Crystal; Space group; Case; Method; Computed band gap [eV]; observed
Hg3Sr2Ba; No. 164; -; DFT-LDA; 0.00; -
(11-20) GaAl2As3 surface; No. 156; film thickness 6.0 Å; SCAN; 0.43; -
(11-20) ZnGaInO4 surface; No. 160; film thickness 8.3 Å; PBE+D3(BJ); 1.41; bulk ZnGaInO4 (R-3m): band gap = 3.27 eV (powder, optical gap)
Ag2O3; No. 43; -; GGA-PBE; 0.42; -
PbInTe2; -; slab cut parallel to the (110) plane, approx. thickness: 13 Å, orientation: {100} (parent cubic basis), substitution: Sn for outermost Pb; GGA-PBE; 0.00; -
W2MoGe2Si4; C2/m; (010) surface, 9.1 Å film; GGA-PBEsol; 0.00; -
(010) Pt2GeSi surface; No. 26; film thickness 12.0 Å; r²SCAN; 0.00; -
Sb4Se3SI4; No. 6; -; PBE+D3(BJ); 1.30; -